Calculated properties

Task: estimate the HISS result for the (001) facet of monoclinic CaSe₂O₅ in C2/c (thickness t = 8.0 Å).
Answer: calculated smallest direct gap 5.874 eV

Q: What does DFT (PBEsol) give for rhombohedral CaHfN₂ in R3̄m?
A: The calculated smallest direct gap is 1.136 eV.

Q: What does HLE16 give for the (112̄0) facet of rhombohedral B₂PSb in R3m (thickness t = 6.9 Å)?
A: The calculated smallest direct gap is 1.133 eV.

Q: What does revTPSS give for trigonal BeCdHgS₃ in P3m1?
A: The calculated smallest direct gap is 0.984 eV.

Q: What does r2SCAN meta-GGA give for tetragonal Si₇C in I4̄2m?
A: The calculated smallest direct gap is 0.577 eV.

Task: estimate the HSE06 hybrid DFT result for the (100) facet of tetragonal Cs₂PbCl₂At₂ in I4/mmm (thickness t = 14.1 Å).
Answer: calculated smallest direct gap 3.036 eV

Q: What does HSE06 hybrid DFT give for the (100) facet of triclinic BaAgF₅ in P1̄ (thickness t = 8.3 Å)?
A: The calculated smallest direct gap is 3.276 eV.

Task: estimate the HISS result for tetragonal NaBTiO₄ in I4̄.
Answer: calculated smallest direct gap 6.822 eV

Task: estimate the DFT (PBEsol) result for the (010) facet of monoclinic Sb₂Se₃ in P2₁/m (thickness t = 6.0 Å).
Answer: calculated smallest direct gap 1.070 eV
As measured, bulk Sb2Se3 (Pnma) has a smallest direct gap of 1.22 eV.

Task: estimate the DFT (PBEsol) result for the (010) facet of monoclinic Ba₅SnS₆ in C2/m (thickness t = 6.6 Å).
Answer: calculated smallest direct gap 1.197 eV

Q: What does HSE06 hybrid DFT give for the (100) surface of BiVO4 in C2 (9.5 Å film)?
A: The calculated smallest direct gap is 3.905 eV.

Task: estimate the SCAN result for the (101̄0) facet of β-Ca₃N₂ (thickness t = 7.1 Å) (remark: doubtful: the gap is so narrow that the bands may be crossed or inverted).
Answer: calculated smallest direct gap 0.086 eV
In experiments on bulk Ca3N2 (α, anti-bixbyite, Ia-3), the band gap is 1.55 eV.

Q: What does HSE06 hybrid DFT give for the (010) facet of orthorhombic RbBa₂TaO₅ in Immm (thickness t = 12.9 Å)?
A: The calculated smallest direct gap is 2.930 eV.

Task: estimate the r²SCAN+rVV10+SOC result for the (112̄0) facet of rhombohedral ordered Ca₂NBr₀.₅I₀.₅ in R3̄m (thickness t = 7.4 Å).
Answer: calculated smallest direct gap 1.616 eV

Q: What does OFR2 give for trigonal SrSn₂Te₃ in P3̄m1?
A: The calculated smallest direct gap is 0.805 eV.

Q: What does r2SCAN meta-GGA give for the (010) facet of monoclinic SrHOBr in C2/m (thickness t = 10.6 Å)?
A: The calculated smallest direct gap is 4.730 eV.

Q: What does r2SCAN meta-GGA give for the (112̄0) facet of rhombohedral HgGa₄P₄Se in R3m (thickness t = 7.8 Å)?
A: The calculated smallest direct gap is 1.905 eV.

Q: What does WC give for the (010) surface of Ca2ZnNAs in P21/m (7.6 Å film)?
A: The calculated smallest direct gap is 1.158 eV.

Q: What does optB88-vdW give for the (010) facet of orthorhombic ZnSiO₃ in Pnc2 (thickness t = 14.4 Å)?
A: The calculated smallest direct gap is 2.941 eV.

Q: What does r²SCAN+D3(BJ) give for the (110) surface of Sn5S6 in C2/m (11.8 Å film) (remark: doubtful: the cells may differ in a second way, such as a distortion that only some of them made, so their differences needn't come from the stated change)?
A: The calculated smallest direct gap is 1.060 eV.

Q: What does DFT-LDA give for a free-standing 2D crystal of monoclinic Ca₂HgBr₆ in C2/m (thickness of 4 layers)?
A: The calculated smallest direct gap is 1.919 eV.

Q: What does r2SCAN meta-GGA give for the (010) facet of monoclinic Mg₃SeTe₂ in Cc (thickness t = 20.0 Å)?
A: The calculated smallest direct gap is 3.004 eV.

Task: estimate the SOGGA result for the (010) facet of orthorhombic CdGaNO in Pca2₁ (thickness t = 13.8 Å).
Answer: calculated smallest direct gap 0.712 eV

Task: estimate the HISS result for the (100) surface of Cs2PbCl2Br2 in I4/mmm (8.4 Å film).
Answer: calculated smallest direct gap 3.939 eV

Q: What does AM05 give for Cs2SnBr4I2 in I4/mmm?
A: The calculated smallest direct gap is 0.944 eV.
In experiments on Cs2SnBr4I2 (alloy, Fm-3m), the optical gap is 1.63 eV (film, UV-vis-NIR absorption edge).

Task: estimate the rVV10 result for a free-standing 2D crystal of monoclinic HfSn₂S₄Se₂ in C2/m (thickness of 2 layers).
Answer: calculated smallest direct gap 0.533 eV

Task: estimate the HSE06 hybrid DFT result for the (110) surface of YHOSe in P21/m (12.5 Å film).
Answer: calculated smallest direct gap 2.669 eV

Task: estimate the SOGGA result for the (100) facet of orthorhombic Zn₂NBr in Pna2₁ (thickness t = 12.4 Å).
Answer: calculated smallest direct gap 1.613 eV
In experiments on bulk Zn2NBr (Pna21), the band gap is 3.28 eV.

Q: What does HISS give for the (110) facet of m-ZrO₂ (thickness t = 3.6 Å)?
A: The calculated smallest direct gap is 6.207 eV.
As measured, bulk ZrO2 (monoclinic, P21/c) has a smallest direct gap of 5.3 eV (electron energy loss spectroscopy).

Task: estimate the HSE06 hybrid DFT result for the (010) facet of orthorhombic ordered Cd₀.₅Zn₀.₅S in Pmc2₁ (thickness t = 6.9 Å).
Answer: calculated smallest direct gap 3.017 eV

Q: What does HSE06 hybrid DFT give for a (001) slab of KNaZnSe₂ (roughly 8 angstroms thick, using the ordered phase's crystallographic axes, outermost selenium atoms replaced by sulfur)?
A: The calculated smallest direct gap is 3.074 eV.

Q: What does HSE06 hybrid DFT give for the (112̄0) facet of trigonal Cd₂ZnSSe₂ in P3m1 (thickness t = 8.3 Å)?
A: The calculated smallest direct gap is 2.549 eV.